Computed values

## ZrTe2S6 in C2/m, under biaxial strain of -3% in the (001) plane, other dimensions fixed
r²SCAN0 results
calculated smallest direct gap: 1.999 eV

## ordered Ga0.75Al0.25P0.5As0.5 in Fmm2, +3.6% shear, axes [010] and [001]
HSE results
calculated smallest direct gap: 1.982 eV

## ZnPb3O4 in Pmm2
LDA (VWN) results
calculated smallest direct gap: 1.943 eV

## ordered Ba0.5Sr0.5SO4 in R-3, at p = 10 GPa
r²SCAN results
calculated smallest direct gap: 7.379 eV

## PbSbNO2 in Ima2
HSE results
calculated smallest direct gap: 1.423 eV
directional harmonic mean hole mass ⟨1/m_h*⟩⁻¹: 0.739 m₀

## Mg2Cd4S3Se3 in P3m1, at p = 4.5 GPa
B3PW91 results
calculated smallest direct gap: 2.554 eV

## Ga4SiO8 in C2/m, under biaxial strain of +4.5% in the (001) plane, other dimensions fixed
HSE results
calculated smallest direct gap: 3.744 eV

## ZnGa4P4S in R3m, on the lattice of CdGa4P4S
DD-PBE0 results
calculated smallest direct gap: 1.991 eV

## ordered InSeBr0.5I0.5 in Cm
r²SCAN+D4 results
calculated smallest direct gap: 1.706 eV

## Ge3Ga3Sb3SeS2 in P31m, +1% uniaxial strain along [11-20]
HSE06+D3(BJ) results
calculated smallest direct gap: 0.696 eV
elastic strain energy: 0.664 meV per atom
uniaxial stress σ (positive in tension): 0.844 GPa

## alpha-cristobalite GeO2 in P41212, +1.5% uniaxial strain along [100]
optB86b-vdW results
calculated smallest direct gap: 3.499 eV
experiment: unstrained GeO2 (rutile, P42/mnm): band gap = 4.68 eV (10 K, optical absorption)

## chalcopyrite AgGaS2 in I-42d, -3% biaxial strain in the (110) plane
HSE results
calculated smallest direct gap: 2.340 eV
elastic strain energy: 12.99 meV per atom
mean in-plane normal stress in the tension-positive convention: -3.174 GPa
experiment: unstrained AgGaS2 (I-42d): band gap = 2.7 eV (77 K, photoluminescence excitation)

## GaAl2P2Sb in I-4m2, at p = 3 GPa
HSE results
calculated smallest direct gap: 1.732 eV

## Ca2In3GaTe8 in Pm, +3.6% biaxial strain in the (010) plane, other dimensions held
optPBE-vdW results
calculated smallest direct gap: 0.935 eV

## AgZn3InS5 in P1
HSE results
calculated smallest direct gap: 2.465 eV

## Ba3PCl3 in Pm-3m
TPSSh results
calculated smallest direct gap: 1.644 eV

## CdSiN2 in I-42d, (001) plane strained biaxially by +1.2%
DD-RSH-CAM results
calculated smallest direct gap: 4.049 eV

## Ga3AlN4 in P-43m, +1.6% uniaxial strain along [001], other dimensions held
DD-RSH-CAM results
calculated smallest direct gap: 3.912 eV
experiment: Ga3AlN4 (alloy, P63mc): band gap = 3.95 eV (film, 106 nm, 300 K, spectroscopic ellipsometry)

## HfRuAl2 in F-43m
LDA results
remark: doubtful: the gap is so narrow that the bands may be crossed or inverted
calculated smallest direct gap: 0.089 eV

## ordered AlSe0.5S0.5 in P2/m
GGA-PBEsol results
calculated smallest direct gap: 1.691 eV

## GaAl5Sb5As in Cm
DD-r²SCANH results
calculated smallest direct gap: 1.611 eV

## YCuSnSe2S in Cc, (100) plane strained biaxially by +2.4%
GGA-PBEsol results
calculated smallest direct gap: 1.158 eV

## Mg2Cd3Se5 in R-3m, +3.6% shear strain between [1-100] and [11-20]
HSE results
calculated smallest direct gap: 1.443 eV
elastic strain energy: 3.320 meV per atom
tangential stress: 1.342 GPa

## gallium(II) sulfide in R3m
revPBE0 results
calculated smallest direct gap: 3.507 eV
experiment: GaS (P63/mmc): smallest direct gap = 2.92 eV (modulated reflectance at room temperature)